Computed values

Within HSEsol, silicon mononitride [Pnnm] (P = 8 GPa) is found to have a V/N of 11.6 Å³/atom.
V$_{4}$RhPt [F$\bar{4}$3m] (biaxially strained by +2.4% in the (001) plane) was studied in r²SCAN, where its density of states within about 0.2 eV of the Fermi energy equals 0.831 states/eV per atom, its E$_{strain}$ equals 12.45 meV atom⁻¹ and its mean in-plane stress σ$_{∥}$ (positive = tensile) equals 6.130 GPa.
Measurements on unstrained Cu2ZnGeSe4 (I-42m) find a volume of 21.73 Å³/atom (diffraction). Within r²SCAN, stannite CZGeSe (biaxially strained by +2% in the (100) plane) is found to have a V/N of 22.1 Å³/atom.
Within rVV10, VZr$_{3}$Se$_{5}$Te$_{3}$ [P3m1] is found to have a calculated band-gap energy of 0.00 eV.
RbPrSe$_{2}$ [R$\bar{3}$m] (biaxially strained by +2.4% in the (10$\bar{1}$0) plane) was studied in GGA-PBEsol, where its out-of-plane strain normal to (10$\bar{1}$0) equals -1.624 %.
Within PBEsol+SOC, HfAuZn$_{4}$ [P6/mmm] (-2.4% axial strain in the [0001] direction) is found to have a density of states within about 0.2 eV of the Fermi energy of 0.359 states/eV per atom.
CoSn$_{2}$Si$_{2}$ [C2/m] was studied in r²SCAN, where its density of states within about 0.2 eV of the Fermi energy equals 0.435 states/eV per atom.
Within GGA-PBEsol, LiScSn2O6 [R3] is found to have a V/N of 11.5 Å³/atom.
ordered HfS$_{0.2}$SeTe$_{0.8}$ [P3m1] was studied in r2SCAN+D3(BJ), where its a equals 3.806 Å, its c-axis length equals 32.15 Å, its mass density equals 7.532 g/cc and its avg. NN distance r$_{NN}$ equals 2.717 Å.
Within HSE, In2Ga2BAs5 [Cm] (-2% uniaxial strain along [100]) is found to have a first-shell In bond distance (max.) of 2.623 Å and a mean strain normal to the load axis of 0.362 %.
Within GGA-PBEsol, NaAc2FeO6 [Fm-3m] (remark: not the ground state) is found to have a Poisson's ratio (Hill) of 0.290, a polycrystalline longitudinal sound velocity of 5.378 km s⁻¹, a speed of sound (shear waves, polycrystal) of 2.927 km s⁻¹ and a Debye temperature derived from elastic moduli of 421.6 K.
Within r²SCAN, NiPdIn$_{2}$ [Pmm2] (biaxially strained by +0.5% in the (001) plane) is found to have a V/N of 16.4 Å³/atom.
Within r²SCAN, Cd4S2SeTe [P3m1] is found to have a hole effective mass m$_{h}$* harmonically averaged over directions of 0.316 m₀.
Within GGA-PBEsol, Cs$_{2}$Zn$_{2}$BiP [P$\bar{6}$m2] is found to have a spectral reflectance at 589 nm of 35.36 %, an index of refraction at 589 nm of 3.458, an imaginary refractive index (589 nm) of 1.235, an index of refraction at 193 nm of 1.166 and an imaginary refractive index (193 nm) of 1.572.
Within GGA-PBEsol, Ti7Bi [I4/mmm] (+3% biaxial strain in the (110) plane) (remark: doubtful: the average over energy may be far from the value at the Fermi level itself, and can even change the other way) is found to have a density of states within about 0.2 eV of the Fermi energy of 1.350 states/eV per atom.
NbZn$_{2}$Sn [P4/mmm] was studied in PET-MAD-S 1.6 (machine-learned potential), where its V/N equals 17.1 Å³/atom.
Within MN12-SX, CaB2GeO6 [R-3] is found to have a calculated lowest direct band-gap energy E$_{dir}$ of 6.780 eV.
Within GW (G0W0 from r2SCAN), PbSnS$_{2}$ [Amm2] (biaxially strained by +1% in the (001) plane) (remark: doubtful: the k-points may have missed a band edge, or a crossing of bands) is found to have a calculated lowest direct band-gap energy E$_{dir}$ of 1.544 eV.
In the lab, unstrained IrSn4 (I41/acd) shows a band gap of 0 eV (a metal, no gap). IrSn4 [Ccce] (-2% uniaxial strain along [001]) was studied in r²SCAN, where its calculated band-gap energy equals 0.00 eV.
Within GGA-PBEsol, pyrite-type SiN$_{2}$ (+1.2% axial strain in the [001] direction) is found to have an E$_{strain}$ of 2.192 meV atom⁻¹ and a σ (uniaxial, tension positive) of 8.076 GPa.
LiVPtZn [F-43m] was studied in N12, where its isotropic shear modulus μ (Hill approximation) equals 74.09 GPa, its Young's modulus (Voigt–Reuss–Hill average) equals 190.7 GPa, its stiffness matrix element C11 equals 197.6 GPa, its stiffness matrix element C12 equals 125.2 GPa, its stiffness matrix element C44 equals 119.2 GPa and its Poisson's ratio (Hill) equals 0.287.
ordered Cs$_{0.75}$Na$_{0.25}$Te [Immm] was studied in HSE, where its a equals 5.886 Å, its lattice parameter b equals 6.561 Å, its c-axis length equals 20.61 Å, its mass density equals 3.889 g/cc and its avg. NN distance r$_{NN}$ equals 3.261 Å.
Within r²SCAN, Cu$_{3}$Sn$_{2}$Sb [P4/mmm] is found to have a spectral reflectance at 589 nm of 79.99 %, an imaginary refractive index (589 nm) of 5.049, an index of refraction at 193 nm of 0.656 and an imaginary refractive index (193 nm) of 2.241.
MnIrCoGe [F$\bar{4}$3m] was studied in PET-OMat-S (machine-learned potential), where its polycrystalline longitudinal sound velocity equals 4.835 km s⁻¹, its speed of sound (shear waves, polycrystal) equals 2.396 km s⁻¹ and its Debye temperature derived from elastic moduli equals 338.4 K.